Bi2SSeTe [R3m] by HSE06@PBE -> calculated direct band gap 0.344 eV
LaOs4As12 [Im-3], neutral Os-on-As antisite, 34-atom cell by DFT (PBEsol) -> density of states within about 0.4 eV of the Fermi energy 0.214 states/eV per atom
ordered Zr0.5Ti0.5S2 [P2_12_12] by DFT-LDA -> calculated VBM–CBM gap 0.51 eV
NiAs-type CrTe [P63/mmc], (11-20) surface, 8.2 Å film by DFT (PBEsol) -> density of states within about 0.4 eV of the Fermi energy 0.466 states/eV per atom, spin polarization ratio near the Fermi energy 75.43 %, highest spin magnetic moment among all atomic sites 4.202 Bohr magnetons
HfTi2VO8 [P2/m], neutral oxygen vacancy defect (Va_O) (next to 2 Ti and 1 V), 24-atom cell by DFT (PBEsol) -> total spin magnetic moment of the cell 4 Bohr magnetons
zirconium sulfocarbide MAX phase, silicon substitutional on carbon (Si_C), 1 in 8 by DFT (r2SCAN) -> density of states within about 0.4 eV of the Fermi energy 0.211 states/eV per atom
calcium boride (CaB6) [Pm-3m] by DFT (r2SCAN) -> volume per atom 10.1 Å³ per atom [expt.: volume = 10.21 Å³/atom (diffraction)]
ordered W0.5Mo0.5O2 [Cm] by PBE+D3(BJ) -> K0 106 GPa
zinc blende cadmium monosulfide (110) surface, 10.3 Å film by DFT (PBEsol) -> surface energy per unit area 0.43 J/m^2
CrNiTe2, (11-20) film, about 8 Å thick by DFT (PBE) -> workfunction 4.58 eV
Al3PSb2 (100) surface [Imm2], 4.2 Å film by DFT (PBEsol) -> surface energy per unit area 0.58 J/m^2
TaNbC [C2/m], F substituting for C, under +1.5% of biaxial strain in the (11-20) plane, 1 in 8 by PET-MAD-S 1.6 (machine-learned potential) -> substitution energy 0.31 eV
rock-salt NbC [Fm-3m] by AM05 -> density of states within about 0.4 eV of the Fermi energy 0.355 states/eV per atom
Hf3Ge2 [P4/mbm] by DFT (r2SCAN) -> density of states within about 0.2 eV of the Fermi energy 0.602 states/eV per atom
ordered In0.75Al0.25N [P3m1], neutral indium vacancy defect (Vac_In) (site 1 of 3), 32-atom cell by r²SCAN0 (remark: doubtful: a missing or small moment may come from starting with too little spin, or none) -> calculated widest gap in the density of states around EF 1.902 eV, calculated energy gap between occupied and unoccupied states 1.902 eV, total spin magnetic moment of the cell 1 Bohr magnetons, highest spin magnetic moment among all atomic sites 0.599 Bohr magnetons
Sb2InP3 (11-20) surface [P-6m2], 4.6 Å film by DFT (PBEsol) (remark: doubtful) -> density of states within about 0.2 eV of the Fermi energy 0.506 states/eV per atom
magnesium metagermanate (MgGeO3) [C2/m], (100) facet, 21.3 Å film by DFT (PBEsol) -> surface energy per unit area 0.94 J/m^2
PtNiSi [F-43m] by DFT (PBEsol) -> unit-cell edge length a 5.483 angstrom, ρ 11.36 g cm⁻³, nearest-neighbor distance averaged over all atoms 2.374 angstrom, smallest interatomic separation 2.374 angstrom
Ta2VCN2 [Amm2] by DFT (PBE) -> formation energy from the elements -0.85 eV/atom
AlB2-type VB2 [P6/mmm], Mn substituting for V, 1 in 8 by DFT (PBE) -> density of states within about 0.4 eV of the Fermi energy 0.449 states/eV per atom, spin polarization ratio near the Fermi energy 7.04 %, total spin magnetic moment of the cell 1.851 Bohr magnetons, highest spin magnetic moment among all atomic sites 1.843 Bohr magnetons
Zr3CuAu3Pb2 [P-62m] by DFT (PBEsol) (remark: doubtful: the cell and its end members may not have kept one structure) -> Zr3Cu4Pb2–Zr3Au4Pb2 mixing energy (P-62m endmembers as reference) 7.657 meV per atom
α-cristobalite silicon(IV) oxide (001) surface [P4_12_12], 10.7 Å film by DFT (PBE) -> conduction band minimum below the vacuum level 4.40 eV [expt.: SiO2 (amorphous): electron affinity = 0.9 eV (300 K, approximate)]
Ga2AlN3 [P3m1] by SevenNet-l3i5 (machine-learned potential) -> volume per atom 11.4 Å³ per atom
rutile tungsten(IV) oxide (100) surface, 12.5 Å film by PET-OMAD-S (machine-learned potential) -> surface energy per unit area 1.66 J/m^2
Sn2PbS2Se [Cmcm] by DFT (PBEsol) -> highest Γ-point phonon frequency of the simulation cell 185.4 cm-1
magnesium monoxide (MgO) by revPBE -> calculated VBM–CBM gap 4.84 eV [expt.: band gap = 7.83 eV (rock salt)]
SnGe2SeTe2 [Cm], indium substitutional on germanium (In_Ge) (site 1 of 2), 1 in 8 by DFT (r2SCAN) (remark: doubtful) -> substitution energy -0.51 eV
barium zinc oxide (BaZnO2) [P3_121], (10-10) facet, 17.0 Å film by DFT (PBEsol) -> surface energy per unit area 0.90 J/m^2
TlAlPAs (010) surface [Pm], 14.6 Å film by DFT (PBE) -> nearest-neighbor distance averaged over all atoms 2.465 angstrom, distance between the top and bottom atomic planes of the slab 13.04 angstrom, smallest interatomic separation 2.336 angstrom
indium monoantimonide (InSb) by CHGNet 0.3.0 (machine-learned potential) -> volume per atom 36.7 Å³ per atom [expt.: volume = 34.12 Å³/atom (diffraction)]
dilithium oxide (Li2O) [R-3m], neutral lithium vacancy defect (Vac_Li), under +1.6% of biaxial strain in the (111) plane, 24-atom cell, O-rich by DFT (PBEsol) -> energy of formation 0.88 eV
ordered Mg0.5Cd0.5Cl2 [C2/m] by PBE+D3(BJ) -> static dielectric constant 6.3